Computed values

According to r²SCAN, tetragonal intermetallic Ag2PtIn (P4/mmm) has an absorption cross section per unit volume of a small sphere in water from 400 to 700 nm of 25 μm²/μm³ and an absorption cross section per unit volume of a small sphere in water from 700 to 1350 nm of 3.6 μm²/μm³. At the r²SCAN + spin-orbit coupling level, cubic Cs2SbBr6Cl (Fm-3m) shows a spin-splitting energy ΔE (VB) of 0.00 meV, a k-linear spin-splitting coefficient of the valence band of 0.00 eV Å, a conduction-band spin splitting of 0.00 meV and a coefficient α of the linear-in-k spin splitting in the conduction band of 0.00 eV Å. At the r²SCAN+U+rVV10 level, LiTi2Cl6 (C2/m) shows a μ_Ti of 1.19 Bohr magnetons. According to r²SCAN, Fe2TiAl (P4/mmm) has a mean atomic volume of 13 Å³/atom. According to r²SCAN, NiNb4C2S4 (P2/m) has a sulfur 3p band centre (filled states only, Fermi level at zero) of -4.37 eV. According to r²SCAN, monoclinic intermetallic Cu5Au5In2 (C2/m) has a copper 3d density of states at the Fermi energy per eV per copper atom of 0.10, a gold 5d density of states at the Fermi energy per eV per gold atom of 0.079, an indium 5s density of states at the Fermi energy per eV per indium atom of 0.10 and an indium 5p density of states at the Fermi energy per eV per indium atom of 0.42. According to r²SCAN+rVV10, CsSbS2 (P21/c) has an elastic modulus c44 of 13.6 GPa, an elastic modulus c55 of 8.1 GPa, an elastic modulus c66 of 10.6 GPa, an elastic modulus c15 of -6.0 GPa, an elastic modulus c25 of -0.8 GPa and an elastic modulus c35 of 4.3 GPa. At the r²SCAN+rVV10 level, orthorhombic CuLaBaSeS2 (Cmcm) shows a computed band gap of 1.5 eV. At the r²SCAN level, monoclinic ordered In0.5Ga0.5 (P21/m) shows a formation energy from the elements of 0.0 eV per atom. At the r²SCAN level, tetragonal intermetallic ZrPd9Cu2 (P4/mmm) shows a Re ε_r at 633 nm wavelength of -5.2 and an imaginary relative permittivity (2nk) at 633 nm of 20. At the r²SCAN level, hexagonal intermetallic LaSn3 (P63/mmc) shows a formation energy from the elements of -0.5 eV per atom. In the lab, LaSn3 (Pm-3m) shows a formation enthalpy of -243 kJ/mol (give or take 0.021, by direct calorimetry). At the r²SCAN level, cubic CmPd3 (Pm-3m) shows a d_NN(Cm–Pd) of 2.93 Å.